First-principles data

BiO(IO₃) (space group #29), (010) face | r2SCAN+rVV10 | electron affinity (semilocal DFT) 3.19 eV | ionisation potential from a semi-local functional 6.08 eV
Ba2Ru2HgAs2 (space group Amm2) | r2SCAN+rVV10 | D_calc 7.54 g/cm3 | E_compound − E_competing phases 74 meV atom⁻¹ | E_coh 4.27 eV atom⁻¹ | electronic density of states at the Fermi level N(E_F) 0.61 per eV per atom
L12 YIn₃, (100) face | DFT-PBE | surface energy per unit area 0.77 J/m2
Si: the Si(001) surface with 1 Br, 1 Cl, 1 Si and 1 H added, structure 3d7312 | DFT-r2SCAN | E_rel (start = 0) -0.52 eV
Ta₂Sn₂C (space group #166) | DFT-PBE | D_calc 10.53 g/cm3 | E_compound − E_competing phases 141 meV atom⁻¹ | E_coh 6.32 eV atom⁻¹ | electronic density of states at the Fermi level N(E_F) 0.55 per eV per atom
IrCu₄Zn (space group #65) | DFT-r2SCAN | net spin moment 0.00 Bohr magnetons per atom
elpasolite Rb₂NaYF₆ | DFT-r2SCAN | D_calc 3.83 g/cm3 | E_coh 4.78 eV atom⁻¹
H₃CO–Si(NH)(O)–S–Si–NH₂ dimer configuration under an applied strain of +1.5% | VASP (PBE, half hole) | ΔE_B(O 1s) 0.36 eV | 2p core-level shift (CLS) of the left silicon atom 3.09 eV
Au, (211) face | DFT-r2SCAN | electron work function 5.08 eV [experiment: Au (Fm-3m): work function = 5.1 eV (photoelectric)]
U2N2BrCl (space group P4mm) | DFT-r2SCAN (remark: the magnetic order is undecided) | largest site-resolved magnetic moment 1.72 Bohr magnetons | magnetization 0.40 T | Fermi-level spin polarization magnitude 100 %
V3Cu11Sb2 (space group P4mm) | DFT-r2SCAN | D_calc 8.65 g/cm3 | E_compound − E_competing phases 104 meV atom⁻¹ | E_coh 3.85 eV atom⁻¹ | electronic density of states at the Fermi level N(E_F) 0.38 per eV per atom
MgCu4Sn-type LaMgNi₄ | DFT-r2SCAN | cell volume per atom 14.7 Å3/atom
Te2I (space group P21/m) | r2SCAN+rVV10 | cell volume per atom 36.7 Å3/atom [experiment: Te2I (Pnma): volume = 35.98 Å³/atom (diffraction)]
ZrNF (space group #113) | HSE06+D3 | ΔH_f -2.69 eV atom⁻¹
TiN on 2.4 nm HfO2 and 0.7 nm SiO2, cap plane with 1 Sc, contact plane with 4 W, second plane with 2 O | Tsu-Esaki tunnelling with the PBEsol/HSE06 barrier and PBEsol band mass | log10 gate leakage -6.53 A/cm²
LiBa2P (space group P63/mmc), (0001) surface | PET-MAD (on structures that it relaxed, not DFT) | MLIP activation barrier E_a for N₂ dissociation from the gas phase at MLIP-optimized geometries 1.16 eV | energy barrier for N₂(ads) dissociation from a machine learning force field (MLFF), with structures optimised by the same model 2.20 eV
Cu₂Zn₂S₃ (space group #8) | DFT-r2SCAN | net spin moment 0.00 Bohr magnetons per atom
CuGaO₂ with Mg impurities at 10^20.1 cm⁻³, obtained under growth conditions of T = 1100 °C, anion share 0.8 and Cu share 1 | Our DFT code (r2SCAN) | common logarithm of the number of holes per cubic centimeter 20.18 | log10 of the compensating charge concentration in cm⁻³ 15.91 | supersaturation of the dopant -0.710 eV
TiTe₃ (space group #11) | rev-vdW-DF2 | D_calc 6.18 g/cm3 | E_compound − E_competing phases 118 meV atom⁻¹ | electronic density of states at the Fermi level N(E_F) 0.67 per eV per atom
InAs at +1.2% strain | golden rule with model ε(q) on k·p from HSE with spin-orbit coupling, exact exchange interpolated by composition | log₁₀ C_eeh (direct) -26.28 cm⁶/s | common logarithm of the Auger coefficient for the direct ehh process -26.75 cm⁶/s
ZnAl₈As₉ (space group #44), (136) face | DFT-r2SCAN | surface energy per unit area 0.82 J/m2
Ag3Te2 (space group P4/nmm), (103) surface | DFT-r2SCAN | surface energy per unit area 0.23 J/m2
H₃C-Si(O)(O)-Si-H dimer structure (ε = −1.5%) | VASP (PBE, initial state) | ΔE_B(Si 2p) of the right atom -0.06 eV
NaBa3SbO6 (space group R-3c), ion: Mn4+ | r2SCAN+U, scaled to measurement | r2SCAN+U ²E → ⁴A₂ transition energy of Mn⁴⁺ 1.83 eV
MgFe₂Ge₂ (space group #139) | DFT-r2SCAN | D_calc 6.05 g/cm3 | E_compound − E_competing phases 146 meV atom⁻¹ | E_coh 3.76 eV atom⁻¹ | electronic density of states at the Fermi level N(E_F) 0.42 per eV per atom
HAsO2 (space group Iba2) | DFT-r2SCAN | net spin moment 0.00 Bohr magnetons per atom
Hf₃Te₂ (space group #139) | DFT-r2SCAN | net spin moment 0.00 Bohr magnetons per atom
Cs₁₀Cd₂O₇ (space group #2) | DFT-PBE | D_calc 4.66 g/cm3 | E_compound − E_competing phases -6 meV atom⁻¹ | E_coh 2.64 eV atom⁻¹
NaY2GaSe4 (space group C2/m) | r2SCAN+rVV10 | D_calc 4.75 g/cm3 | E_compound − E_competing phases 67 meV atom⁻¹ | E_coh 4.66 eV atom⁻¹
Ba₃AlN₃ (space group #176) | DFT-r2SCAN | cell volume per atom 23.2 Å3/atom
Ca₃Zr₂Nb₂N₈ (space group #5) | DFT-HSE06 | theoretical band gap 2.25 eV
NdPO₄ (space group #21) | DFT-r2SCAN (remark: 4f levels left out) | theoretical band gap 5.79 eV